{"formula": "Fe3Co3Pd2Ni4", "sg": "Cm, No. 8", "case": "uniaxial strain ε = +1.2% along [100]", "xc": "SevenNet-l3i5 (machine-learned potential)", "energy difference ΔE with respect to the unstrained lattice [meV per atom]": 1.023, "σ_uniaxial (tensile > 0) [GPa]": 2.320}
{"formula": "CoCu", "sg": "P3m1, No. 156", "case": "biaxially strained by -1.5% in the (0001) plane", "xc": "GGA-PBE", "lattice parameter along the a axis [Å]": 2.473, "c-axis lattice parameter [Å]": 12.67, "crystal density [g/cm^3]": 9.094, "average nearest-neighbor distance ⟨dNN⟩ [Å]": 2.456, "shortest Co nearest-neighbour distance [Å]": 2.423, "maximum first-shell bond length around cobalt [Å]": 2.583}
{"formula": "Ba2CuTlO5 (Tl-1201)", "case": "+3% biaxial (001) strain at constant perpendicular cell length", "xc": "GGA-PBE", "direction-averaged in-plane stress σip (positive for tension) [GPa]": 5.113}
{"formula": "Co3Ni4Cu", "sg": "P3m1, No. 156", "xc": "GGA-PBEsol", "mean atomic volume [Å3/atom]": 11}
{"formula": "WTi2CrN4", "sg": "P-3m1", "xc": "GGA-PBE", "remark": "not the ground state", "magnetization M [μ_B/atom]": 0.3}
{"formula": "ScInSi2O7", "sg": "C2, No. 5", "xc": "SevenNet-0 (machine-learned potential)", "G_Hill [GPa]": 60.98, "polycrystalline Young's modulus (Hill) [GPa]": 161.2, "Poisson's ratio (Voigt–Reuss–Hill average)": 0.321, "longitudinal sound velocity vl (polycrystalline) [km s⁻¹]": 7.537, "aggregate shear-wave velocity VS [km s⁻¹]": 3.868, "Debye temperature from elastic constants [K]": 561.1}
{"formula": "Ge2STe", "sg": "Pm, No. 6", "xc": "B3LYP", "computed band gap [eV]": 1.2}
{"formula": "eta2-AlCu", "sg": "C2/m", "case": "+2.4% biaxial strain in the (100) plane, other dimensions held", "xc": "PET-MAD-S 1.6 (machine-learned potential)", "energy difference ΔE with respect to the unstrained lattice [meV per atom]": 12.98, "direction-averaged in-plane stress σip (positive for tension) [GPa]": 6.056}
{"formula": "Sr2RuNbO6", "sg": "I4/m, No. 87", "case": "biaxially strained by +1.5% in the (001) plane", "xc": "r²SCAN", "magnetization M [μ_B/atom]": 0.1}
{"formula": "HgZn3S3Te", "sg": "Cm", "case": "-0.75% uniaxial strain along [001]", "xc": "GGA-PBEsol", "lattice parameter along the a axis [Å]": 14.92, "unit-cell parameter b [Å]": 3.968, "c-axis lattice parameter [Å]": 6.839, "crystal density [g/cm^3]": 5.714, "average nearest-neighbor distance ⟨dNN⟩ [Å]": 2.403, "shortest S nearest-neighbour distance [Å]": 2.349}
{"formula": "K2Au4CdS4", "sg": "Ibam, No. 72", "case": "biaxially strained by +1% in the (010) plane", "experiment": "unstrained K2Au4CdS4 (Ibam): volume 24.60 Å³/atom (diffraction)", "xc": "GGA-PBE", "mean atomic volume [Å3/atom]": 26}
{"formula": "MgAgZn2", "sg": "Fm-3m", "xc": "GGA-PBE", "electronic density of states near the Fermi level (within about 0.2 eV) [states/eV per atom]": 0.243, "average vF [10⁵ m/s]": 12.88}